Computed values

At the HSE level, tin incorporated on the aluminum sublattice (site 4 of 5) in TiCuAl5 [R3m] (on 1 of 20 sublattice sites) shows a N(E) within ~0.4 eV of EF of 0.480 states/eV per atom.
According to r2SCAN+SOC, Rh substituting for Ge in A15 V3Ge [Pm-3n] (1 in 8) has a N(E) within ~0.4 eV of EF of 1.054 states/eV per atom.
At the r2SCAN+SOC level, magnesium incorporated on the silver sublattice in YPtAg2 [I4/mmm] (on 1 of 18 sublattice sites) shows a N(E) within ~0.4 eV of EF of 0.299 states/eV per atom.
At the SCAN+rVV10 level, LaCu10In [Pmmm] shows a N(E) within ~0.4 eV of EF of 0.383 states/eV per atom.
At the HISS level, a neutral Sc vacancy in Mg2ScAu4Al [R-3m] (32-atom cell) shows a N(E) within ~0.4 eV of EF of 0.302 states/eV per atom.
According to HSE12, La2Rh3Ge [R-3m] has a N(E) within ~0.4 eV of EF of 0.359 states/eV per atom.
At the optB88-vdW level, TaWN2 [Pc] shows a N(E) within ~0.4 eV of EF of 0.371 states/eV per atom.
At the r2SCAN+D3(BJ) level, W2TiVO8 [P2/m] (remark: not the ground state) shows a N(E) within ~0.4 eV of EF of 0.376 states/eV per atom, a degree of spin polarisation around EF of 41.23 % and a highest spin magnetic moment among all atomic sites of 1.738 μB.
According to r²SCAN, a neutral iridium vacancy defect (next to 12 Ir) in Ir3Ni [P4/mmm] (32-atom supercell) has a N(E) within ~0.4 eV of EF of 1.135 states/eV per atom.
According to r2SCAN+D3(BJ)-ATM, Sr2InSn [P21/m] has a N(E) within ~0.4 eV of EF of 0.489 states/eV per atom.
At the rev-vdW-DF2 level, MoPt3Cu2 [P4/mmm] shows a N(E) within ~0.4 eV of EF of 0.672 states/eV per atom.
At the HSEsol level, L12 Fe3Ge shows a N(E) within ~0.4 eV of EF of 0.314 states/eV per atom, a degree of spin polarisation around EF of -17.07 % and a highest spin magnetic moment among all atomic sites of 2.931 μB. In the lab, it shows an ordered moment of 2.2 μB (for Fe, by magnetisation measurements).
According to GGA-PBEsol, a neutral carbon vacancy defect (site 2 of 4) in Hf6VC7 [C2/m] (42-atom supercell) has a N(E) within ~0.4 eV of EF of 0.233 states/eV per atom.
According to r2SCAN+SOC, Ir substituting for Ti in L12 TiPt3 [Pm-3m] (1 in 8) (remark: doubtful) has a N(E) within ~0.4 eV of EF of 0.620 states/eV per atom.
At the r²SCAN level, bismuth incorporated on the tin sublattice in Pd2CuSn [P4/mmm] (on 1 of 8 sublattice sites) shows a N(E) within ~0.4 eV of EF of 0.425 states/eV per atom.
According to r2SCAN+SOC, bismuth incorporated on the tellurium sublattice (site 1 of 2) in ScInTe2 [R3m] (on 1 of 14 sublattice sites) has a N(E) within ~0.4 eV of EF of 0.138 states/eV per atom.
According to HSE, iron incorporated on the cobalt sublattice in ScRh2CoC [P4/mmm] (on 1 of 6 sublattice sites) has a N(E) within ~0.4 eV of EF of 0.254 states/eV per atom, a degree of spin polarisation around EF of -28.32 %, a M_tot per cell of 5.303 μB and a highest spin magnetic moment among all atomic sites of 2.316 μB.
According to r2SCAN+SOC, neutral antisite zinc on the palladium sublattice (next to 2 Hf, 4 Pd and 6 Zn) in HfPd6Zn5 [Cmmm] (36-atom supercell) has a N(E) within ~0.4 eV of EF of 0.351 states/eV per atom.
According to rMS-RPBEl, cubic perovskite BaNbO3 (remark: doubtful) has a N(E) within ~0.4 eV of EF of 0.287 states/eV per atom.
At the mBEEF level, Mg4IrRh3 [R-3m] shows a N(E) within ~0.4 eV of EF of 0.668 states/eV per atom.
According to SG4, bismuth incorporated on the titanium sublattice in Ti6N2O [P-31m] (x_Bi = 16.7%) has a N(E) within ~0.4 eV of EF of 0.538 states/eV per atom.
According to BLYP, silver incorporated on the sodium sublattice in Na2LiAu3 [P63/mmc] (on 1 of 12 sublattice sites) has a N(E) within ~0.4 eV of EF of 0.251 states/eV per atom.
According to rVV10, 1T-VS2 [P-3m1] has a N(E) within ~0.4 eV of EF of 0.631 states/eV per atom, a degree of spin polarisation around EF of 9.91 % and a highest spin magnetic moment among all atomic sites of 0.561 μB.
At the HSE level, neutral antisite magnesium on the indium sublattice (4-fold site) in MgSnIn4Se8 [R3m] (28-atom supercell) shows a N(E) within ~0.4 eV of EF of 0.140 states/eV per atom.
At the HSE level, a neutral H interstitial in Y8PtSe3S4 [R-3m] (32-atom cell) shows a N(E) within ~0.4 eV of EF of 0.352 states/eV per atom.
According to HSE, a neutral Y interstitial in Y8CN3 [R-3m] (48-atom cell) has a N(E) within ~0.4 eV of EF of 0.484 states/eV per atom.
According to vdW-DF-cx, strontium incorporated on the lanthanum sublattice in LaYRu2Si2 [P4mm] (x_Sr = 25%) has a N(E) within ~0.4 eV of EF of 0.640 states/eV per atom.
According to mBEEF, neutral antisite nickel on the aluminum sublattice (8-fold site) in Ru2NiCuAl2 [P4mm] (24-atom supercell) has a N(E) within ~0.4 eV of EF of 0.820 states/eV per atom.
According to r²SCAN, Fe substituting for Pt in PtAu2 [I4/mmm] (1 in 9) (remark: doubtful) has a N(E) within ~0.4 eV of EF of 0.457 states/eV per atom and a M_tot per cell of 3.799 μB.
At the DFT-LDA level, arsenic incorporated on the tin sublattice (next to 1 Ge, 1 Si and 2 Sn) in SnGe2Si4 [P1] (on 1 of 4 sublattice sites) shows a N(E) within ~0.4 eV of EF of 0.186 states/eV per atom.
At the GGA-PBEsol level, In substituting for Au (site 1 of 2) in AuCuSn2 [P-1] (1 in 6) shows a N(E) within ~0.4 eV of EF of 0.364 states/eV per atom.
At the GGA-PBEsol level, a neutral Zr-on-Fe antisite in C15 ZrFe2 [Fd-3m] (24-atom cell) shows a N(E) within ~0.4 eV of EF of 1.040 states/eV per atom, a degree of spin polarisation around EF of -14.57 %, a M_tot per cell of 19.04 μB and a highest spin magnetic moment among all atomic sites of 1.580 μB.